ZrNb5C6 in C2/m, no spin / r²SCAN / volume: 11.5 Å³ per atom
tricalcium uranate in No. 148 / r²SCAN / volume: 15.2 Å³ per atom; vs experimental value: Ca3UO6 (P21): volume = 14.16 Å³/atom (diffraction)
Sr23Ca8YO32 in No. 123 / r2SCAN0 / volume: 16.1 Å³ per atom
MgTiN2 in No. 166 / r2SCAN+rVV10 / volume: 9.7 Å³ per atom
BiW7(P2O7)8 in No. 2 / r2SCAN+U / volume: 13.3 Å³ per atom
Y2FeAl4Ge2 in I4/mmm / r²SCAN / volume: 18.6 Å³ per atom
Cu8Al7BO16 in R-3m / B3LYP / volume: 9.9 Å³ per atom
Mg3Ga2Se6 in No. 146 / r2SCAN+rVV10 / volume: 26.1 Å³ per atom